Simulation summary

Mg$_2$Cd$_3$Te$_5$ (I-4m2, #119)
functional: HSE
calculated energy gap: 2.13 eV
expt.: Cd0.6Mg0.4Te (alloy, F-43m): band gap 2.35 eV (film, 5 K)